| formula | space group | system | functional | remark | result | lab value |
|---|---|---|---|---|---|---|
| Ga2SiS | I-42d | - | r²SCAN+rVV10 | - | lowest optical phonon frequency at Γ 84 1/cm; frequency of the highest optical mode at the Γ point (LO–TO splitting included) 421 1/cm; mean polar phonon frequency 247 1/cm | - |
| MoLu₆Sb₂ | P6̄2m | - | DFT-r2SCAN | - | incompressibility 69 GPa | - |
| weberite-type TaDy₃O₇ | C222₁ | - | r²SCAN0 | 4f levels left out | computed Eg (direct) 6.56 eV | - |
| IrMg₄Ca | Pmma | (101) facet | DFT-PBEsol | - | γ_surf 0.75 J/m^2 | - |
| Ag2InGaO4 | C2/m | - | r²SCANh | - | total magnetic moment per atom 0.00 μB per atom | - |
| Ti₂PTe₂ | R3̄m | - | r²SCAN+rVV10 | - | total magnetic moment per atom 0.00 μB per atom | - |
| Al₂InP₃ | Imm2 | - | DFT-r2SCAN | - | theoretical density 3.28 g/cm^3; energy relative to competing phases 5 meV atom⁻¹; cohesive energy per atom 3.91 eV atom⁻¹ | - |
| Mg3Se2S | Cc | - | r²SCAN+rVV10 | - | incompressibility 54 GPa | - |
| MnLa₃LiO₇ | P2₁/m | - | DFT-r2SCAN | - | formation enthalpy -3.18 eV atom⁻¹ | - |
| Y3Co2Ge7 | Cmmm | (131) surface, no spin | DFT-r2SCAN | - | work function 3.94 eV | - |
| HfSc₂O₅ | Cmc2₁ | - | DFT-HSE06 | - | lattice thermal conductivity along the most conductive direction at 300 K from the Boltzmann transport equation with HSE06 14.23 W m⁻¹ K⁻¹; increase in lattice thermal conductivity on isotopic purification at 300 K (HSE06) 0.24 % | - |
| CaAs | P6̄2m | - | DFT-r2SCAN | without spin-orbit coupling | computed band-gap energy 0.10 eV | - |
| CrPb₂O₅ | C2/m | - | DFT-r2SCAN | - | computed band-gap energy 1.92 eV | CrPb2O5 (C2/m): band gap 2.4 eV (film, spectral photoconductivity) |
| MgCo2Mn2O8 | Imm2 | - | DFT-r2SCAN | - | theoretical density 4.80 g/cm^3; energy relative to competing phases 23 meV atom⁻¹; cohesive energy per atom 4.98 eV atom⁻¹ | - |
| tetragonal double perovskite WCdSr₂O₆ | I4/m | start: r²SCAN, carriers: electrons | G0W0@r²SCAN, with spin-orbit coupling where it matters, at 300 K | - | n-type DOS effective mass md* at the G₀W₀ level 3.08 m0 | - |
| HfTeSe₄ | P2/m | - | phonons at Γ and the response to a field (r²SCAN+rVV10) | - | static dielectric constant used in AMSET 50.6; effective energy of the polar optical phonons 23 meV | - |
| H₆O₂TiF₆ | P321 | - | DFT-HSE06 | - | computed band-gap energy 7.10 eV | - |
| Y2WO6 | P2/c | - | Boltzmann equation in r²SCAN | - | wave-like tunneling fraction of the lattice thermal conductivity at 300 K from the Boltzmann transport equation with r2SCAN 11.27 %; max/min LTC anisotropy at 300 K (DFT-r2SCAN + BTE) 1.39; lowest directional κL at 300 K (r2SCAN) 4.10 W m⁻¹ K⁻¹; mean relative phonon linewidth at 300 K (BTE, r2SCAN) 1.93 %; isotropic average of the lattice thermal conductivity tensor at 300 K (Boltzmann transport, r2SCAN meta-GGA) 4.73 W m⁻¹ K⁻¹ | - |
| ZrSc₅N₆ | C2/m | - | DFT-r2SCAN | - | incompressibility 222 GPa | - |
| RhFe₆Si | P4/mmm | (312) facet | DFT-r2SCAN | - | work function 4.23 eV | - |
| Hf₆CN₅ | C2/m | - | DFT-r2SCAN | - | total magnetic moment per atom 0.00 μB per atom | - |
| zircon-type VBiO₄ | - | (101) facet | DFT-r2SCAN | - | γ_surf 0.46 J/m^2 | - |
| BiIr₂Sm₅ | I4/mcm | - | r²SCAN, Reuss's bound at 300 K | - | bulk modulus in the Reuss approximation at T = 300 K from the r2SCAN meta-GGA 53.3 GPa | - |
| FeYSbO₆ | C2 | - | DFT-r2SCAN | - | formation enthalpy -2.18 eV atom⁻¹ | - |
| wurtzite ZnS | - | - | a photodiode's simulation (drift-diffusion, with HSE06's gap and AMSET on r²SCAN's bands) | for evenly absorbed light, since the calculation absorbs none | bandwidth (BW) as a photodiode 15.07 GHz; saturation photocurrent density 4834.6 A/cm² | - |
| BiTi₃Te | P4/nmm | - | DFT-r2SCAN | - | maximum on-site magnetic moment 0.89 μ_B; saturation magnetization 0.00 T; magnitude of the spin polarization at the Fermi level 0.00 %; ferromagnetic stabilization energy relative to the lowest competing magnetic order -11 meV per magnetic atom | - |
| SrCdZn2S4 | I-42m | - | a fit to the RPA's screening (on r²SCAN's bands) | - | inverse screening length 1.22 Å⁻¹ | - |
| Ga₂Zr₂Mg | P4/mbm | - | DFT-r2SCAN | - | electron–phonon coupling constant times mean square phonon energy (r2SCAN, including any spin–orbit correction) 104 meV²; logarithmic average phonon frequency ω_log 16.0 meV | - |
| Li₄Co₃FeP₄O₁₆ | Pm | temperature: 300, mass of: Li, mass: 1.0 | Boltzmann equation in PET-OMat, on a structure that the potential relaxed and DFT didn't, with Li's mass set to 1 | - | average fractional linewidth Γ/ω at T = 300 K from the ML-potential phonon BTE with a fictitious mass for one atomic species 4.42 %; κC/(κP + κC) at T = 300 K (MLIP-based phonon BTE, mass substitution on one element) 15.53 %; relative contribution of four-phonon processes to the scattering of heat-carrying modes at 300 K, from the Boltzmann transport equation with a machine-learned potential and one element's atomic mass modified 8.1 %; Λ50 at 300 K (phonon BTE, MLIP, mass of one element changed) 14.7 nm | - |
| As₂S₅ | Fdd2 | - | DFT-r2SCAN | - | theoretical density 2.43 g/cm^3; energy relative to competing phases 47 meV atom⁻¹; cohesive energy per atom 3.00 eV atom⁻¹ | - |
| CdMg₂Se₃ | Cc | - | r²SCANh, of the electrons alone, at long wavelengths | - | refractive index anisotropy (Δn) 0.004; refr. index 2.164 | - |
| SrCdSi2P4 | I-4 | - | r²SCANh | - | total magnetic moment per atom 0.00 μB per atom | - |